Within LDA, the copper indium nitride Cu6In2N in Fm-3m (remark: without LO-TO splitting) is found to have a highest Γ-point phonon frequency of 417 cm⁻¹.
intermetallic Ti3Pt5 in P4/mmm was studied in LDA (remark: doubtful: it includes the strain energy of another functional's geometry), where its enthalpy of formation equals -0.92 eV/atom.
Within HSE06, the lanthanum gallium silicide La2GaSi2 in P4/mbm (remark: doubtful: the k-mesh, or the interpolation on it, may be too coarse) is found to have a near-Fermi-level density of states (DOS, window half-width ≈ 0.2 eV) of 0.413 states/eV per atom.
Within r2SCAN, the cobalt nickel germanide CoNi2Ge3 in P4/mmm is found to have a theoretical Eg of 0.00 eV.
Within vdW-DF3-opt1, the platinum germanide PtGe in P3m1 is found to have a near-Fermi-level density of states (DOS, window half-width ≈ 0.2 eV) of 0.532 states/eV per atom.
In2AlAs2Bi in Cm was studied in PBEsol, where its volume per atom equals 29.0 Å^3/atom.
the aluminum antimonide AlSb was studied in DD-PBE0, where its theoretical Eg^dir equals 2.016 eV. As measured, it has a smallest direct gap of 2.22 eV.
LaGaTe2 in Pmc21 was studied in HSE06, where its volume per atom equals 29.4 Å^3/atom.
Within r2SCAN, the rubidium iridium selenide RbIrSe2 in R-3m (remark: without LO-TO splitting) is found to have a highest Γ-point phonon frequency of 214 cm⁻¹.
Within r2SCAN+D3(BJ), ordered MgAgGaSe0.5S2.5 in P1 is found to have a volume per atom of 22.2 Å^3/atom.
Within r2SCAN, Pd6In3Mg2Ga in Cmmm is found to have a volume per atom of 16.4 Å^3/atom.
Within LDA, the tantalum aluminum carbide Ta2AlC in R-3m is found to have a near-Fermi-level density of states (DOS, window half-width ≈ 0.2 eV) of 0.628 states/eV per atom and a mean Fermi speed of 4.147 10⁵ m/s.
the potassium yttrium telluride KYTe2 in R3m was studied in r2SCANh, where its theoretical Eg^dir equals 2.998 eV.
intermetallic Ba5In in P4/mmm ((100)-plane biaxial strain: +2.4%, cell clamped out of plane) was studied in PBEsol, where its theoretical Eg equals 0.00 eV.
Within PBEsol, intermetallic TiIrRhGa in F-43m is found to have a volume per atom of 14.0 Å^3/atom.
ordered NbOI0.5Br1.5 in P1 (uniaxial [010] strain of +2%) was studied in HSE06+D3(BJ), where its theoretical Eg equals 1.71 eV.